Computed values

With PBEsol, we obtain for InBSb<sub>2</sub> (P-4m2) a crystal density of 6.029 g cm⁻³, a mean nearest-neighbour distance of 2.466 Å, a unit-cell parameter a of 4.062 Å, a cell length c of 6.162 Å and a mean bond length between the B site and its 4 nearest neighbours of 2.370 Å.

Calculations on tausonite (SrTiO<sub>3</sub>) (started as Pm-3m) with SevenNet-l3i5 (machine-learned potential) yield a mean atomic volume of 12.3 Å³/atom. Measurements on it find a volume of 11.91 Å³/atom (diffraction).

Calculations on CuAu-ordered GaAlN<sub>2</sub> (+3% uniaxial strain along [001], other dimensions held) with LDA (remark: doubtful) yield a uniaxial stress (tension positive) of 8.560 GPa.

Calculations on a 2D sheet of Pt<sub>2</sub>SSe<sub>3</sub> with r²SCAN (remark: doubtful) yield an electron effective mass of 0.39 m_e.

With revTPSS, we obtain for In3GaAs4 (R3m) (remark: doubtful: it includes the strain energy of another functional's geometry) a formation energy from the elements of -0.19 eV atom⁻¹.

Calculations on RhIrO<sub>4</sub> (Pmn2<sub>1</sub>) with PBEsol yield a longest center-to-vertex distance in the Rh coordination polyhedron of 1.984 Å.

With PBE, we obtain for BaCaHf<sub>2</sub>O<sub>6</sub> (P4/mmm) an electron effective mass of 0.48 m_e.

Calculations on V<sub>2</sub>STe<sub>2</sub> (P-6m2) (spins ferromagnetic) with TPSS yield a calculated VBM–CBM gap of 0.00 eV.